Simulation summary

Crystal; Space group; experimental value; Theory; Remark; Result
TaSi7C4Ge4; P3m1; -; rev-vdW-DF2; -; "density ρ 4.989 g/cc; mean nearest-neighbour (NN) spacing 2.128 Å; lattice parameter a 3.034 Å; c-axis lattice parameter 29.90 Å; average of the 10 shortest interatomic distances from the Ta site 2.904 Å"
LaLuTi₂O₆; #123; -; GGA-PBE; -; "density ρ 7.043 g/cc; mean nearest-neighbour (NN) spacing 2.099 Å; lattice parameter a 3.908 Å; c-axis lattice parameter 7.807 Å; average of the 12 shortest interatomic distances from the Lu site 2.712 Å"
B2 RhZr; -; a = 3.295 Å (diffraction); GGA-PBE; -; "density ρ 9.023 g/cc; mean nearest-neighbour (NN) spacing 2.852 Å; lattice parameter a 3.293 Å; average of the 8 shortest interatomic distances from the Rh site 2.852 Å"
Cd4SSe3; P4/mmm; -; rev-vdW-DF2; -; "density ρ 6.697 g/cc; mean nearest-neighbour (NN) spacing 2.770 Å; lattice parameter a 3.978 Å; c-axis lattice parameter 11.26 Å; average of the 3 shortest interatomic distances from the Cd site 2.794 Å"
Pb₆OSe₅; #12; -; GGA-PBE; -; "density ρ 8.108 g/cc; mean nearest-neighbour (NN) spacing 2.873 Å; lattice parameter a 22.19 Å; b-axis length 4.332 Å; c-axis lattice parameter 7.461 Å; β (conventional cell) 109.2 °"
Eu₃In₂O₅F₂; #139; -; GGA-PBEsol; -; "density ρ 7.243 g/cc; mean nearest-neighbour (NN) spacing 2.254 Å; lattice parameter a 4.147 Å; c-axis lattice parameter 21.42 Å; average distance from the Eu site to its first coordination shell 2.809 Å"
HfCo₃Al₂; #191; -; GGA-PBE; -; "density ρ 8.286 g/cc; mean nearest-neighbour (NN) spacing 2.452 Å; lattice parameter a 5.055 Å; c-axis lattice parameter 3.706 Å; average of the 6 shortest interatomic distances from the Al site 2.359 Å"
CoMn; R-3m; -; GGA-PBEsol; doubtful; "density ρ 9.402 g/cc; mean nearest-neighbour (NN) spacing 2.415 Å; lattice parameter a 2.415 Å; c-axis lattice parameter 11.95 Å; average of the 12 shortest interatomic distances from the Mn site 2.423 Å"
CaZrAsBr; #47; -; GGA-PBEsol; -; "density ρ 5.304 g/cc; mean nearest-neighbour (NN) spacing 2.728 Å; lattice parameter a 4.012 Å; b-axis length 4.094 Å; c-axis lattice parameter 5.455 Å; average of the 6 shortest interatomic distances from the Zr site 2.820 Å"
Ge₂BiSbTe₅; #156; -; rev-vdW-DF2; -; "density ρ 6.704 g/cc; mean nearest-neighbour (NN) spacing 3.018 Å; lattice parameter a 4.303 Å; c-axis lattice parameter 17.21 Å; average of the 6 shortest interatomic distances from the Bi site 3.166 Å"
molybdenum monoarsenide (MoAs); #109; -; DFT-LDA; -; "density ρ 9.043 g/cc; mean nearest-neighbour (NN) spacing 2.525 Å; lattice parameter a 3.312 Å; c-axis lattice parameter 11.44 Å; average of the 6 shortest interatomic distances from the Mo site 2.528 Å"
In2AlBAs4; Cm; -; r2SCAN meta-GGA; -; "density ρ 5.125 g/cc; mean nearest-neighbour (NN) spacing 2.327 Å; lattice parameter a 14.73 Å; b-axis length 3.977 Å; c-axis lattice parameter 6.995 Å; β (conventional cell) 116.2 °"
Al₂S₂Te; #109; -; r2SCAN meta-GGA; -; "density ρ 3.178 g/cc; mean nearest-neighbour (NN) spacing 2.336 Å; lattice parameter a 7.104 Å; c-axis lattice parameter 10.17 Å; average of the 4 shortest interatomic distances from the Al site 2.366 Å"
InB₂N₂Sb; #8; -; rVV10; -; "density ρ 3.799 g/cc; mean nearest-neighbour (NN) spacing 1.636 Å; lattice parameter a 7.202 Å; b-axis length 7.598 Å; c-axis lattice parameter 5.054 Å; β (conventional cell) 115.2 °"
lithium metaniobate (LiNbO₃); #160; LiNbO3 (R3c): density = 4700 kg/m³ (single crystal, trigonal 3m); GGA-PBEsol; -; "density ρ 3.997 g/cc; mean nearest-neighbour (NN) spacing 1.898 Å; lattice parameter a 5.507 Å; c-axis lattice parameter 7.016 Å; average of the 12 shortest interatomic distances from the Li site 2.740 Å"
CuZnO₂; #156; -; GGA-PBEsol; -; "density ρ 5.813 g/cc; mean nearest-neighbour (NN) spacing 1.947 Å; lattice parameter a 3.180 Å; c-axis lattice parameter 15.74 Å; average of the 4 shortest interatomic distances from the Cu site 1.947 Å"